CsHoZnTe$_3$ (space group No. 63) by PBE (remark: 4f levels left out) -> calculated VBM–CBM gap 1.40 eV [measured: band gap = 2.12 eV (approximate value)]
CaThSe3 (space group R-3) by HSE06 -> calculated VBM–CBM gap 3.36 eV
Ta$_4$NbAs$_2$P$_3$ (space group No. 194) by r2SCAN -> calculated VBM–CBM gap 0.00 eV
Zr$_2$NiPt (space group No. 38) by r2SCAN -> calculated VBM–CBM gap 0.00 eV
SbTeCl (space group P63mc) by r2SCAN+rVV10 -> calculated VBM–CBM gap 1.15 eV
vacancy-ordered double perovskite rubidium hexabromoplatinate by an optimally tuned hybrid with spin-orbit coupling -> calculated VBM–CBM gap 3.18 eV
Cu$_3$InI$_6$ (space group No. 162) by HSE06 -> calculated VBM–CBM gap 1.35 eV
magnesium dichloride (space group No. 189) by vdW-DF-cx -> calculated VBM–CBM gap 3.56 eV [measured: MgCl2 (R-3m): band gap = 7.5 eV (estimated from Cl K X-ray emission and absorption spectra)]
KHgScTe3 (space group R3m) by HSE06 -> calculated VBM–CBM gap 1.33 eV
LiSr$_2$TlGe$_2$ (space group No. 26) by PBE -> calculated VBM–CBM gap 0.00 eV
K$_2$Be(SO$_4$)$_2$ (space group No. 81) by HSE06 -> calculated VBM–CBM gap 7.05 eV
RbNaPtAs$_2$ (space group No. 67) by HSE06 -> calculated VBM–CBM gap 1.67 eV
TlBiOF$_2$ (space group No. 62) by HSE06 -> calculated VBM–CBM gap 3.88 eV
KGe$_3$As$_3$ (space group No. 62) by r2SCAN+rVV10 -> calculated VBM–CBM gap 0.89 eV
Cs$_5$GdO$_4$ (space group No. 146) by PBE -> calculated VBM–CBM gap 0.78 eV
LiBaAlSb$_2$ (space group No. 119) by r2SCAN+rVV10 -> calculated VBM–CBM gap 0.57 eV
Mg(CO$_2$)(SO$_4$) (space group No. 44) by an optimally tuned hybrid -> calculated VBM–CBM gap 9.89 eV
aluminum nitride by DD-r2SCANH -> calculated VBM–CBM gap 6.65 eV [measured: band gap = 6.2 eV (wurtzite, 300 K, direct)]
Li$_{14}$Si$_3$O$_{13}$ (space group No. 5) by DD-r2SCANH -> calculated VBM–CBM gap 8.92 eV
Na3Mg2Cd4P5 (space group R-3m) by HSE06 -> calculated VBM–CBM gap 0.84 eV
Sr$_3$PCl$_3$ (space group No. 221) by HSE06 -> calculated VBM–CBM gap 2.44 eV
LaYCu$_2$Ge$_2$H$_2$ (space group No. 164) by r2SCAN -> calculated VBM–CBM gap 0.00 eV
BaLaFe2O6 (space group P4/mmm) by r2SCAN+U -> calculated VBM–CBM gap 0.00 eV
cadmium tellurite (space group No. 148) by HSE06 -> calculated VBM–CBM gap 3.99 eV [measured: CdTeO3 (phase not stated): band gap = 3.9 eV (direct)]